Q: What does MACE-MPA-0+D3(BJ) (machine-learned potential) give for ordered Mg$_{0.2}$Cd$_{0.8}$S$_{0.6}$Te$_{0.4}$ (R3m, rhombohedral)?
A: The volume is 28.7 Å³/atom.

Q: What does DFT-LDA give for ordered TaW$_{0.5}$Mo$_{0.5}$N$_2$ (P3m1, trigonal) (at a pressure of 8 GPa)?
A: The volume is 9.9 Å³/atom.

Task: estimate the PET-OMat-S (machine-learned potential) result for Mg3ZnPb2S4Se2 (P1) (+1.5% biaxial strain in the (001) plane).
Answer: volume 27.4 Å³/atom

Task: estimate the EAM (force field) result for Al$_3$Cu$_8$CoTi$_4$ (P4/mmm, tetragonal) (ε$_{biax}$ = +1.6% in the (001) plane) (remark: doubtful: it relaxed to a cell whose proportions differ from the given one's by over 8%).
Answer: volume 14.3 Å³/atom

Task: estimate the GGA-PBEsol result for ordered Hf$_{0.25}$Ti$_{0.75}$O$_2$ (Immm, orthorhombic) (under uniaxial strain of -0.8% in the [100] direction).
Answer: volume 10.8 Å³/atom

Q: What does PET-OMAD-S (machine-learned potential) give for ordered Sr$_5$N$_2$Se$_{0.5}$S$_{1.5}$ (P1, triclinic)?
A: The volume is 24.8 Å³/atom.

Task: estimate the r²SCAN result for TaTi$_2$MgO$_6$ (R3, rhombohedral).
Answer: volume 10.6 Å³/atom

Q: What does r²SCAN give for Ag$_3$LaSb$_2$ (P-3m1, trigonal)?
A: The volume is 23.9 Å³/atom.

Q: What does PET-OMat-S (machine-learned potential) give for PbGe$_2$Te$_3$ (P2$_1$/m, monoclinic)?
A: The volume is 31.5 Å³/atom.

Task: estimate the HSE06+D3 result for CH$_3$F$_2$NOS (P-1, triclinic) (ε$_{biax}$ = +1% in the (100) plane).
Answer: volume 11.6 Å³/atom

Task: estimate the rVV10 result for CH$_3$N$_3$O$_2$S (P-1, triclinic) (under uniaxial strain of +3% in the [001] direction).
Answer: volume 11.2 Å³/atom
As measured, unstrained CH3N3O2S (P-1) has a volume of 11.45 Å³/atom (120 K, diffraction).

Task: estimate the GGA-PBEsol result for ZnHgPbTe$_3$ (I4mm, tetragonal) (at a pressure of 4 GPa).
Answer: volume 26.1 Å³/atom

Task: estimate the r²SCAN result for YSc2S3 (P-3m1).
Answer: volume 18.9 Å³/atom

Task: estimate the r²SCAN result for AgInO (Cmme, orthorhombic) (at a pressure of 2.5 GPa).
Answer: volume 17.4 Å³/atom

Task: estimate the GGA-PBEsol result for Pt$_5$Co$_3$ (P4/mmm, tetragonal).
Answer: volume 13.5 Å³/atom

Task: estimate the r²SCAN result for SnTi$_2$ (P6$_3$/mmc, hexagonal) (ε$_{biax}$ = -1.2% in the (10-10) plane).
Answer: volume 17.9 Å³/atom
Experimentally, unstrained SnTi2 (P63/mmc) has a volume of 17.81 Å³/atom (diffraction).